When Sr4Pt2Cd6Al7Ga in I-42m is calculated with HSE, the calculated electronic band gap is 0.00 eV.

When a neutral missing S atom in a sheet of germanium monosulfide (32-atom supercell, Ge-rich conditions) is calculated with GGA-PBEsol, the E_form is 1.75 eV.

We ran GGA-PBEsol on a neutral missing O atom (site 8 of 8) in Cd4 Ge1 O16 Sn5 in No. 2 (26-atom simulation cell, with respect to the elemental phases) and found that its E_form is 2.73 eV.

When a Sr-on-La substitution in Ag3 Al4 Cu1 La2 in No. 21 (sublattice concentration 1/6) is calculated with GGA-PBEsol, the substitution energy is 0.60 eV.

When As1 Sb4 Y5(110) in No. 139 (thickness t = 12.1 Å) is calculated with r²SCAN, the work function is 4.03 eV.

When the (001) surface of MgRhIn2 in Cmcm (16.8 Å film) is calculated with MS-PBEl, the D(E) averaged from about 0.2 eV below to about 0.2 eV above EF is 0.492 states/eV per atom.

We ran r²SCAN on neutral interstitial Nb in Cu3 Nb1 S2 Te2 in No. 35 (supercell size: 32 atoms) and found that its total spin magnetic moment of the cell is 1 Bohr magnetons and its largest on-site spin moment is 0.451 Bohr magnetons.

When Ag1 I1 Te1(010) in No. 12 (thickness t = 10.5 Å) is calculated with LDA, the work function is 5.60 eV.

We ran GGA-PBEsol on Mg6Pd8SbAs in P2/m and found that its D(E) averaged from about 0.4 eV below to about 0.4 eV above EF is 0.343 states/eV per atom and its ΔH_mix relative to Mg3Pd4Sb (R-3m) and Mg3Pd4As (R-3m) is 1.311 meV/atom.

When a neutral missing Hf atom in Al2 Ca1 Cu4 Hf1 in No. 187 (32-atom simulation cell, with respect to the elemental phases) is calculated with PET-OMat-S (machine-learned potential), the E_form is 2.05 eV.

When neutral C at an interstitial site in Ir1 O4 Ru1 in No. 65 (supercell size: 24 atoms) is calculated with r²SCAN, the max. displacement of host atoms is 0.902 Å.

We ran BEEF-vdW on a neutral missing Se atom (site 3 of 4) in Hf3 Se8 Ti1 in No. 164 (supercell size: 36 atoms) and found that its calculated widest gap in the density of states around EF is 0.272 eV and its calculated occupied-unoccupied gap is 0.000 eV.

We ran r²SCAN on the (11-20) surface of ZrPdAg in P63/mmc (7.1 Å film) and found that its average distance from each atom to its closest neighbor is 2.714 Å, its slab thickness d between the centres of the outermost atoms is 4.699 Å and its shortest interatomic contact is 2.682 Å.

We ran HSE on a neutral missing Ga atom in Ga1 Mg1 Pd2 in No. 225 (supercell size: 32 atoms) and found that its D(E) averaged from about 0.4 eV below to about 0.4 eV above EF is 0.332 states/eV per atom.

When bulk Li2O (Fm-3m) is measured, the optical gap is 6.6 eV (optical absorption). We ran HISS on lithium oxide(101) in No. 136 (thickness t = 12.4 Å) and found that its calculated electronic band gap is 4.71 eV.

When a Pt-on-Li substitution (10-fold site) in Br2 Li4 O1 in No. 139 (sublattice concentration 1/36) is calculated with LDA, the total spin magnetic moment of the cell is 0.999 Bohr magnetons and the largest on-site spin moment is 0.566 Bohr magnetons.

We ran HSEsol on Ba2 Fe1 O6 Sr1(100) in No. 87 (thickness t = 5.9 Å) (remark: doubtful: this k-mesh is coarse for a metal) and found that its conduction band minimum below the vacuum level is 3.57 eV.

We ran HSE on Al1 Fe3 Y2 in No. 194 and found that its D(E) averaged from about 0.4 eV below to about 0.4 eV above EF is 0.607 states/eV per atom, its spin polarization P close to the Fermi level is -38.40 % and its largest on-site spin moment is 3.009 Bohr magnetons.

When an Al-on-Cd substitution (next to 2 S and 2 Se) in Cd5 S4 Se2 Zn1 in No. 25 (sublattice concentration 1/20) is calculated with GGA-PBEsol, the substitution energy is -0.09 eV.

When a Rh-on-Nb substitution in D022 niobium trialuminide (sublattice concentration 1/9) is calculated with OFR2, the D(E) averaged from about 0.4 eV below to about 0.4 eV above EF is 0.193 states/eV per atom.

We ran PET-OMat-S (machine-learned potential) on the (100) surface of TiCoGe2 in P4/nmm (9.2 Å film) and found that its specific surface energy is 1.62 J m⁻².

When Sc3As2Se in C2/m is calculated with r²SCAN, the a-axis length is 6.693 Å, the b lattice parameter is 11.62 Å and the c lattice constant is 3.865 Å.

When Cl6 Mn2 Pb1(11-20) in No. 162 (thickness t = 9.7 Å) is calculated with GGA-PBEsol, the specific surface energy is 0.22 J m⁻².

When In substituting for Sb in Zr6VSb2 in P31m (1 in 6) is calculated with GGA-PBEsol, the substitution energy is 1.44 eV.